Calculations on antifluorite Na2Se with DFT-LDA yield a theoretical lowest direct band-gap energy E_dir of 1.966 eV.
With HSE, we obtain for Li4SSe (R-3m) a theoretical lowest direct band-gap energy E_dir of 4.555 eV.
With RPBE, we obtain for the (010) surface of GaNbO4 (Cmmm) (6.7 Å film) a theoretical lowest direct band-gap energy E_dir of 2.873 eV.
Experimentally, bulk AlSb (zincblende, F-43m) has a smallest direct gap of 2.2 eV (300 K). With PBEsol+D3, we obtain for the AlSb (1 1 0) surface (F-43m) (film 13.2 angstroms in thickness) a theoretical lowest direct band-gap energy E_dir of 1.220 eV.
Calculations on the NaAgH2F4 (0 1 0) surface (C2/m) (film 5.3 angstroms in thickness) with HSEsol yield a theoretical lowest direct band-gap energy E_dir of 4.794 eV.
In the lab, WSeS (alloy, P63/mmc) shows an optical gap of 1.77 eV (1 layer, micro-photoluminescence peak). With TPSS, we obtain for WSeS (C2/m) a theoretical lowest direct band-gap energy E_dir of 1.412 eV.
Calculations on the Cd2HgSeTe2 (11-20) surface (P3m1) (film 4.5 angstroms in thickness) with GGA-PBEsol yield a theoretical lowest direct band-gap energy E_dir of 1.699 eV.
Calculations on BaTlSiH (P3m1) with HSE06@PBE (remark: doubtful: the step to a band edge, which was taken from another method's bands, may not hold here) yield a theoretical lowest direct band-gap energy E_dir of 0.479 eV.
Calculations on a (010) film of CsRbAu2Se2 (about 11 Å thick (on the ordered crystal's own axes)) with HSE06@PBE yield a theoretical lowest direct band-gap energy E_dir of 2.429 eV.
With HSE06@PBE, we obtain for Hf4Se3S5 (Cm) a theoretical lowest direct band-gap energy E_dir of 1.590 eV.
With r²SCAN, we obtain for MgCd4STe4 (Cm) a theoretical lowest direct band-gap energy E_dir of 1.353 eV.
Calculations on HfSnS4 (Pc) with PBE0@PBE yield a theoretical lowest direct band-gap energy E_dir of 1.689 eV.
With HSE, we obtain for the (11-20) surface of In3GaN3As (P3m1) (8.9 Å film) (remark: doubtful: the gap is so narrow that the bands may be crossed or inverted) a theoretical lowest direct band-gap energy E_dir of 0.545 eV.
As measured, MgNb2O6 (Pbcn) has an optical gap of 4.2 eV (single crystal, 15 K, optical absorption edge). With HSE06@PBE, we obtain for MgNb2O6 (P-42_1m) a theoretical lowest direct band-gap energy E_dir of 4.559 eV.
Measurements on bulk ZnS (β, F-43m) find a band gap of 3.6 eV (0 K). Calculations on the (110) surface of zinc-blende ZnS (F-43m) (5.8 Å film) with HSE06@PBE yield a theoretical lowest direct band-gap energy E_dir of 3.528 eV.
With HSE06@PBE, we obtain for the (11-20) surface of Ge2Si (P3m1) (7.9 Å film, hydrogen-capped) a theoretical lowest direct band-gap energy E_dir of 1.835 eV.
In experiments on bulk SiO2 (P42/mnm), the optical gap is 8.75 eV (single crystal, 290 K, optical absorption threshold). With GGA-PBE, we obtain for the (0001) face of quartz (SiO2) (P3_221) (film 7.4 angstroms in thickness) a theoretical lowest direct band-gap energy E_dir of 3.518 eV.
With GGA-PBEsol, we obtain for the (010) surface of BaNCSCl (P21/m) (9.2 Å film) a theoretical lowest direct band-gap energy E_dir of 4.020 eV.
When ZnS0.4Se0.6 (alloy, F-43m) is measured, the band gap is 2.83 eV (film, optical transmittance). Calculations on the Zn5S2Se3 (1 0 0) surface (I-4m2) (film 6.0 angstroms in thickness) with PBE+D4 yield a theoretical lowest direct band-gap energy E_dir of 2.044 eV.
With HSE06@PBE, we obtain for the NaLaCd4P4 (1 0 0) surface (P2/m) (film 14.0 angstroms in thickness) a theoretical lowest direct band-gap energy E_dir of 1.629 eV.
In the lab, bulk GaN (P63mc) shows a band gap of 3.39 eV (bulk). Calculations on the wurtzite GaN (10-10) surface (P6_3mc) (film 5.5 angstroms in thickness) with HSE06@PBE yield a theoretical lowest direct band-gap energy E_dir of 3.192 eV.
In experiments on Ge2SSe (alloy, Pnma), the smallest direct gap is 1.38 eV (polarised absorption and photoreflectance). With PBE0@PBE, we obtain for Ge2SSe (P21/m) a theoretical lowest direct band-gap energy E_dir of 2.197 eV.
As measured, bulk InN (P63mc) has a band gap of 0.7 eV (approximate). With HSEsol, we obtain for the (11-20) surface of wurtzite InN (P63mc) (5.4 Å film) a theoretical lowest direct band-gap energy E_dir of 1.170 eV.
Experimentally, Na3Bi (6-layer polytype, P63/mmc) has a band gap of 0.07 eV (film, 4 layers, 4.5 K, scanning tunnelling spectroscopy). With r²SCAN, we obtain for the cubic Na3Bi (1 1 0) surface (film 13.4 angstroms in thickness) (remark: doubtful: the gap is so narrow that the bands may be crossed or inverted) a theoretical lowest direct band-gap energy E_dir of 0.049 eV.